{"compound": "Co2In3", "space_group": "P-3m1", "method": "WC", "volume per atom [Å3/atom]": 17}
{"compound": "C22H10Cl4N2", "space_group": "P-1", "system": "at 6 GPa", "method": "BEEF-vdW", "volume per atom [Å3/atom]": 10, "experimental value": "C22H10Cl4N2 (P-1) at ambient pressure: volume = 12.57 Å³/atom (174 K, diffraction)"}
{"compound": "K2Ti2O5 (potassium dititanate)", "space_group": "C2/m, #12", "method": "PBEsol", "volume per atom [Å3/atom]": 15}
{"compound": "NbS3Te3W2", "space_group": "Cm, #8", "system": "(100) in-plane biaxial strain of +1.2%", "method": "rVV10", "volume per atom [Å3/atom]": 24}
{"compound": "CdCoFe14", "space_group": "Cmmm, #65", "method": "PET-OMat-S (machine-learned potential)", "volume per atom [Å3/atom]": 12}
{"compound": "Hg2Mg3Te5", "space_group": "R3m, #160", "method": "r²SCAN", "volume per atom [Å3/atom]": 34}
{"compound": "CaFSbSe2", "space_group": "P4/nmm, #129", "method": "r2SCAN+D3(BJ)", "volume per atom [Å3/atom]": 22}
{"compound": "chalcopyrite silver aluminum telluride", "method": "PET-OMat-S (machine-learned potential)", "volume per atom [Å3/atom]": 31, "experimental value": "volume = 29.31 Å³/atom (diffraction)"}
{"compound": "GeNiV", "space_group": "Pnma, #62", "method": "r²SCAN", "volume per atom [Å3/atom]": 13}
{"compound": "BiGaPt2Zr2", "space_group": "I-42d, #122", "system": "(110) in-plane biaxial strain of -1%", "method": "r2SCAN+D3(BJ)-ATM", "volume per atom [Å3/atom]": 21}
{"compound": "C4H6Se4", "space_group": "P21/c, #14", "method": "rVV10", "volume per atom [Å3/atom]": 13}
{"compound": "BaZn2Bi2", "space_group": "I4/mmm", "system": "+1.5% uniaxial strain along [110]", "method": "BEEF-vdW", "volume per atom [Å3/atom]": 30}